Simulation summary

[GGA-PBE] Al2PAs [R3m]: density = 2.995 g/cm³, mean distance to the nearest neighbour = 2.410 Å, lattice constant a = 3.971 Å, lattice constant c = 19.47 Å, mean distance from the Al site to its 4 nearest neighbours = 2.433 Å
[CHGNet 0.3.0 (machine-learned potential)] Hf3WO8 [#1]: volume = 11.9 Å³/atom
[GGA-PBE] Pt10In2CS [Pmmm]: longest distance from In to its first shell of neighbours = 2.982 Å
[r²SCAN] Pt3PdGe2Si2 [Pm], -0.75% biaxial strain in the (010) plane: density of states within about 0.2 eV of the Fermi level = 0.242 states/eV per atom, energy relative to the unstrained cell = 1.215 meV/atom, mean in-plane stress, positive in tension = -1.746 GPa
[r²SCAN] Al3B5N8 [#25]: mean electron effective mass = 0.66 m_e
[MACE-MPA-0 (machine-learned potential)] calcite-type ScBO3, keeping the InBO3 lattice: lowest optical phonon at the zone centre (negative if imaginary) = 167.4 cm⁻¹
[GGA-PBE] fluorite-type PtSn2: volume = 23.4 Å³/atom; vs experiment: volume = 22.25 Å³/atom (diffraction)
[GGA-PBEsol] Sr2InSbN4 [#12] (remark: doubtful: it includes the strain energy of another functional's geometry): formation energy = -0.28 eV/atom
[GGA-PBEsol] SbBPAs [R3m]: formation energy = 0.25 eV/atom
[DFT-LDA] Ta2Si2CGe3 [#35], under an applied pressure of 12 GPa: longest distance from Ge to its first shell of neighbours = 2.858 Å, change in volume = -9.536 %
[GGA-PBE] Ti3Ta3C4Si2 [#156], biaxially strained by +0.8% in the (0001) plane: volume = 12.7 Å³/atom
[GGA-PBEsol] Au3AgSb [#10]: mean distance from the Ag site to its 11 nearest neighbours = 3.043 Å